Simulation summary

- CaS4Sc2 (space group Pnma): r²SCAN (remark: without LO-TO splitting) highest phonon wavenumber at q = 0 (without LO–TO splitting) 396 cm⁻¹
- AsCuS4Sn (space group Imma): r²SCAN (remark: has imaginary modes; without LO-TO splitting) highest phonon wavenumber at q = 0 (without LO–TO splitting) 349 cm⁻¹
- CrSiZr (space group Pnma): r²SCAN (remark: without LO-TO splitting) highest phonon wavenumber at q = 0 (without LO–TO splitting) 374 cm⁻¹
- lanthanum hafnium oxynitride (LaHfO2N) (space group I2_12_12_1): r²SCAN (remark: without LO-TO splitting) highest phonon wavenumber at q = 0 (without LO–TO splitting) 839 cm⁻¹
- GeSi (space group Pmma): r²SCAN (remark: without LO-TO splitting) highest phonon wavenumber at q = 0 (without LO–TO splitting) 486 cm⁻¹; vs experimental value: Si0.5Ge0.5 (diamond-type random alloy, Fd-3m): highest zone-centre phonon 490 cm⁻¹ (film, 300 K, Raman scattering)
- AuF6Pt (space group P-1): r²SCAN (remark: without LO-TO splitting) highest phonon wavenumber at q = 0 (without LO–TO splitting) 628 cm⁻¹
- anglesite (lead(II) sulfate): r²SCAN (remark: has imaginary modes; without LO-TO splitting) highest phonon wavenumber at q = 0 (without LO–TO splitting) 1210 cm⁻¹; vs experimental value: highest zone-centre phonon 1157 cm⁻¹ (Raman)
- AsPPt (space group P2_13): r²SCAN (remark: without LO-TO splitting) highest phonon wavenumber at q = 0 (without LO–TO splitting) 416 cm⁻¹
- rhombohedral holmium oxyfluoride: r²SCAN (remark: without LO-TO splitting) highest phonon wavenumber at q = 0 (without LO–TO splitting) 493 cm⁻¹
- CuInPr (space group P-62m): r²SCAN (remark: without LO-TO splitting) highest phonon wavenumber at q = 0 (without LO–TO splitting) 166 cm⁻¹
- Ba4Mn3TiO12 (space group R-3m): r²SCAN+U (remark: without LO-TO splitting) highest phonon wavenumber at q = 0 (without LO–TO splitting) 747 cm⁻¹
- YAlO3 (space group Pnma): r²SCAN (remark: without LO-TO splitting) highest phonon wavenumber at q = 0 (without LO–TO splitting) 737 cm⁻¹
- potassium scandium molybdate (KScMo2O8) (space group P-3m1): r²SCAN (remark: without LO-TO splitting) highest phonon wavenumber at q = 0 (without LO–TO splitting) 986 cm⁻¹
- BaNiIrO6 (space group P312): r²SCAN+U (remark: without LO-TO splitting) highest phonon wavenumber at q = 0 (without LO–TO splitting) 717 cm⁻¹
- BaBiCuSe3 (space group P21/m): r²SCAN+rVV10 (remark: without LO-TO splitting) highest phonon wavenumber at q = 0 (without LO–TO splitting) 185 cm⁻¹
- AgNa2O7P2 (space group C2/c): r²SCAN (remark: without LO-TO splitting) highest phonon wavenumber at q = 0 (without LO–TO splitting) 1184 cm⁻¹
- AsFO (space group P2_1): r²SCAN+rVV10 (remark: without LO-TO splitting) highest phonon wavenumber at q = 0 (without LO–TO splitting) 797 cm⁻¹
- Li3Sc3ZrSe8 (space group R-3m): r²SCAN (remark: without LO-TO splitting) highest phonon wavenumber at q = 0 (without LO–TO splitting) 323 cm⁻¹
- CaScRuO6 (space group P-31c): r²SCAN (remark: without LO-TO splitting) highest phonon wavenumber at q = 0 (without LO–TO splitting) 723 cm⁻¹
- A15 Cr3Ge: r²SCAN (remark: without LO-TO splitting) highest phonon wavenumber at q = 0 (without LO–TO splitting) 286 cm⁻¹
- Na3PaF8 (space group I4/mmm): r²SCAN (remark: without LO-TO splitting) highest phonon wavenumber at q = 0 (without LO–TO splitting) 542 cm⁻¹
- BiGaTe (space group Cm): r²SCAN+rVV10 (remark: without LO-TO splitting) highest phonon wavenumber at q = 0 (without LO–TO splitting) 233 cm⁻¹
- K3EuV2O8 (space group P21/m): r²SCAN (remark: without LO-TO splitting) highest phonon wavenumber at q = 0 (without LO–TO splitting) 918 cm⁻¹
- Cs3Mo4O16P3 (space group P1): r²SCAN+U (remark: without LO-TO splitting) highest phonon wavenumber at q = 0 (without LO–TO splitting) 1064 cm⁻¹
- F6FeMgSn (space group C2): r²SCAN+U (remark: has imaginary modes; without LO-TO splitting) highest phonon wavenumber at q = 0 (without LO–TO splitting) 452 cm⁻¹
- PPbRbS4 (space group P2_12_12_1): r²SCAN+rVV10 (remark: without LO-TO splitting) highest phonon wavenumber at q = 0 (without LO–TO splitting) 572 cm⁻¹
- beta-calcium chromite: r²SCAN+U (remark: without LO-TO splitting) highest phonon wavenumber at q = 0 (without LO–TO splitting) 699 cm⁻¹
- barium superoxide (Ba(O2)2) (space group P2_1/c): r²SCAN (remark: without LO-TO splitting) highest phonon wavenumber at q = 0 (without LO–TO splitting) 1235 cm⁻¹
- yavapaiite-type BaO8P2Ti: r²SCAN (remark: without LO-TO splitting) highest phonon wavenumber at q = 0 (without LO–TO splitting) 1182 cm⁻¹
- CdCsTbTe3 (space group Cmcm): r²SCAN+rVV10 (remark: without LO-TO splitting) highest phonon wavenumber at q = 0 (without LO–TO splitting) 168 cm⁻¹
- La2GaAlO6 (space group C2/m): r²SCAN (remark: without LO-TO splitting) highest phonon wavenumber at q = 0 (without LO–TO splitting) 745 cm⁻¹
- Fe3H2O10P2 (space group P2_1/c): r²SCAN+U (remark: without LO-TO splitting) highest phonon wavenumber at q = 0 (without LO–TO splitting) 3470 cm⁻¹